YRuB2 (Pnma): calculated and measured properties

Band gap: calculated: PBE 0.00 eV; r2SCAN+rVV10 0.00 eV; r2SCAN 0.00 eV | experiment: 0 eV (LuRuB2 type, a metal, no gap)
Superconducting temperature: calculated: anisotropic Eliashberg theory in PBEsol 18.3 K; isotropic Eliashberg theory in r2SCAN 21.2 K; isotropic Eliashberg theory in PBEsol 17.1 K; anisotropic Eliashberg theory in r2SCAN 23.3 K | experiment: 7.8 K (roughly, by magnetic susceptibility, on a polycrystal); 7.6 K